CuScO3 (R3c) was studied in r2SCAN+U, where its heat of formation equals -2.17 eV atom⁻¹.

Within r2SCAN, MgCoIn (P42/mmc) is found to have a heat of formation of 0.01 eV atom⁻¹.

Within r2SCAN, chalcopyrite-type LiPN2 is found to have a mean atomic volume of 9.3 A^3/atom. As measured, it has a volume of 9.31 Å³/atom (diffraction).

Within phonons alone in r2SCAN, at 300 K, Sc2ZnGa3Al9Si (Pmmm) is found to have a mean free path of conduction electrons at 300 K with the r2SCAN meta-GGA of 10.1 nm.

Within HSE06, MgAl2SiAs4 (P-42m) is found to have a calculated electronic band gap of 1.05 eV.

Within r2SCAN+rVV10, Li5MgPd3GeSb2 (Imm2) is found to have a bulk modulus of 80 GPa.

Within r2SCAN, Zr3CuO (Cmcm) is found to have a net magnetic moment μ of 0.00 Bohr magnetons per atom.

Within r2SCAN+rVV10, the (110) surface of Au2Sb2TeSe (P-1) is found to have a surface energy per unit area of 0.42 J/m².

Within r2SCAN+rVV10, GaPHI (P3m1) is found to have a bulk modulus of 31 GPa.

LiNi3 (Imm2) was studied in r2SCAN, where its net magnetic moment μ equals 0.42 Bohr magnetons per atom.

PdCu2Te (I4/mmm) was studied in r2SCAN, where its ρ(300 K) equals 38.9 micro-ohm cm.

Cd5OS4 (I-4m2) was studied in r2SCAN, where its net magnetic moment μ equals 0.00 Bohr magnetons per atom.

Within r2SCAN, MgCu2Ge (Cmcm) is found to have a heat of formation of -0.13 eV atom⁻¹.

Within r2SCAN, the (110) facet of Co2NiPt (P4_2/mmc) is found to have a work function Φ of 4.56 eV.

The (100) surface of Tl2SiTe4 (P21/c) was studied in r2SCAN+rVV10, where its surface energy per unit area equals 0.18 J/m².

Within HSE06, CrIrTeO6 (P4_2nm) is found to have a mean atomic volume of 10.7 A^3/atom.